At the DFT-PBEsol level, Sn3Ge2SiN8 [Pm, no. 6] (biaxially strained by +1% in the (001) plane) shows a strain energy Es of 1.931 meV/atom and an average of the two in-plane principal stresses (tension taken as positive) of 2.307 GPa.
Experimentally, PdFe3 (Pm-3m) has a volume of 13.91 Å³/atom (diffraction). At the DFT-PBE level, L12 PdFe3 (non-spin-polarized) shows an average volume per atom of 11.6 Å^3/atom.